1. C14H14N4O6 in No. 2: rVV10 average volume per atom 9 Å3/atom; vs experiment: volume 9.12 Å³/atom (100 K, diffraction)
2. CaSbO3 in C2/m: HSE06 average volume per atom 14 Å3/atom
3. Al5Ru6Ti in No. 65: PBEsol average volume per atom 13 Å3/atom
4. CaH6OsSr in No. 216: r2SCAN average volume per atom 11 Å3/atom